MACE-MPA-0+D3(BJ) (machine-learned potential) gives 2H-tungsten(IV) selenide (+1.5% biaxial strain in the (0001) plane) a total energy per atom referenced to zero strain of 6.059 meV per atom and a mean biaxial stress (tension positive) of 3.053 GPa. AM05 gives Ca2ZrSnO6 [P4/mmm] a conduction-band effective mass of 0.36 mₑ. DFT (PBEsol) predicts that Al₂NP [R3m] has a C44 of 48.50 GPa, a polycrystalline Poisson's ratio ν (Hill average) of 0.294, an estimated Vickers hardness (empirical correlation) of 8.129 GPa, a longitudinal sound velocity v_l (polycrystalline) of 8.198 km/s, an isotropic aggregate V_S of 4.427 km/s and a θ_D from elastic constants of 597.1 K. rSCAN predicts that ScGa₂Y₃N₆ [C2/m] (remark: doubtful: it includes the strain energy of another functional's geometry) has a heat of formation of -1.30 eV atom⁻¹. hybrid DFT (HSE06) predicts that ZrW₃O₈ [P4̄m2] has a theoretical VBM–CBM gap of 0.00 eV. DFT (PBE) predicts that ordered CuIn₀.₅Al₀.₅O₂ [C2/m] has a unit-cell parameter a of 11.65 Å, a lattice parameter b of 3.097 Å, a c lattice constant of 5.490 Å, a crystallographic density D_x of 5.640 g/cc, a mean nearest-neighbour (NN) spacing of 1.912 Å and a ∠(a, c) of the conventional cell of 98.23 deg. rev-vdW-DF2 gives ZnSnSeTe [P6̄m2] a heat of formation of -0.19 eV atom⁻¹. CHGNet 0.3.0 (machine-learned potential) predicts that fluorite-type cobalt disilicide (-1.2% uniaxial strain along [111]) has a total energy per atom referenced to zero strain of 0.498 meV per atom and a σ_uniaxial (tensile > 0) of -0.903 GPa. HSE06@PBE predicts that barium tin tetrafluoride (BaSnF₄) [P4/nmm] (+3% uniaxial strain along [110], other dimensions held) has a theoretical direct gap E_g,dir of 4.366 eV. WC predicts that stannite-type Cu₂HgSiTe₄ (remark: doubtful: the gap is so narrow that the bands may be crossed or inverted) has a theoretical direct gap E_g,dir of 0.061 eV. DFT (LDA) gives Mg3SiGe2N6 [P31m] (P31m order with 67% unlike pairs) a theoretical VBM–CBM gap of 0.59 eV. DFT (PBEsol) gives LaCu₃Pt₂ [P6/mmm] a cell volume per atom of 16.4 Å3/atom. MACE-MPA-0 (machine-learned potential) predicts that PtNi₂ [Cmmm] has a cell volume per atom of 12.6 Å3/atom. DFT (PBE) predicts that HfSi₅C₄Ge₂ [Pmm2] has a cell volume per atom of 14.6 Å3/atom. DFT (PBE) predicts that hexagonal tungsten silicide (-2.4% biaxial strain in the (0001) plane) has a cell volume per atom of 13.2 Å3/atom. In the lab, unstrained WSi2 (I4/mmm) shows a volume of 13.48 Å³/atom (diffraction). DFT (PBE) predicts that B1 barium monotelluride (+2.4% uniaxial strain along [001], other dimensions held) has a mean nearest-neighbour (NN) spacing of 3.544 Å, a shortest Ba nearest-neighbour distance of 3.544 Å and a longest Ba bond length in the first coordination shell of 3.630 Å. DFT (r2SCAN) gives a sheet of WMoTe2S2 (+4.8% biaxial strain in its plane) a density of electronic states g(E) within roughly 0.2 eV on either side of the Fermi level of 0.293 states/eV per atom. DFT (LDA) gives YGa₃N₄ [Pm3̄m] (on the lattice of YSc3N4) a theoretical VBM–CBM gap of 0.00 eV. TPSS predicts that Fe₂CoNi [Pmmm] has a density of electronic states g(E) within roughly 0.2 eV on either side of the Fermi level of 0.934 states/eV per atom, a mean carrier speed at the Fermi energy of 3.163 10⁵ m/s, a spin polarization around the Fermi energy of -55.00 % and a highest spin moment of any atom of 2.547 μB. GFN1-xTB (tight binding) predicts that hcp palladium [P6₃/mmc] (-1% biaxial strain in the (10-10) plane) (remark: without LO-TO splitting) has a top zone-centre optical mode of 185 1/cm. DFT (PBEsol) gives cubic barium metatitanate [Pm3̄m] (-2.4% biaxial strain in the (001) plane) a total energy per atom referenced to zero strain of 17.82 meV per atom and a mean biaxial stress (tension positive) of -9.683 GPa. PET-MAD-S 1.6 (machine-learned potential) gives rhombohedral elemental antimony [R3̄m] (+1% biaxial strain in the (0001) plane) a cell volume per atom of 31.9 Å3/atom. As measured, unstrained Sb (R-3m) has a volume of 29.96 Å³/atom (4 K, diffraction). PBE+D3(BJ) predicts that ordered Mg₀.₂₅Zn₀.₇₅O [I4̄2m] (+3% biaxial strain in the (100) plane, other dimensions held) has a theoretical VBM–CBM gap of 1.08 eV. As measured, Mg0.25Zn0.75O (alloy, P63mc) has a band gap of 3.83 eV (film, optical absorption). LAK gives Ga4InAs5 [R3m] an orientationally averaged effective hole mass (harmonic average) of 0.138 mₑ.